DFT results

## cadmium pyrovanadate [C2/m]
r²SCAN results
cell volume per atom: 14 Å³ per atom
lab value: Cd2V2O7 (P-1): volume 12.79 Å³/atom (296 K, diffraction)

## Ba5V3O12F apatite
r2SCAN+rVV10 results
cell volume per atom: 17 Å³ per atom

## Ag8Hg4FeGe3O16 [C2]
r²SCAN results
cell volume per atom: 15 Å³ per atom

## Zr6AlAs2 [P-62m]
r²SCAN results
cell volume per atom: 20 Å³ per atom

## chalcopyrite MgSnAs2 [I-42d]
r²SCAN results
cell volume per atom: 28 Å³ per atom

## CaAl2Br8 [C2/m]
r2SCAN+rVV10 results
cell volume per atom: 33 Å³ per atom

## RbAc3Pt8 [R3m]
r²SCAN results
cell volume per atom: 21 Å³ per atom

## Sm3SiS6Cl [P2_1]
r²SCAN results
cell volume per atom: 23 Å³ per atom
lab value: Sm3SiS6Cl (Pnma): volume 23.10 Å³/atom (293 K, diffraction)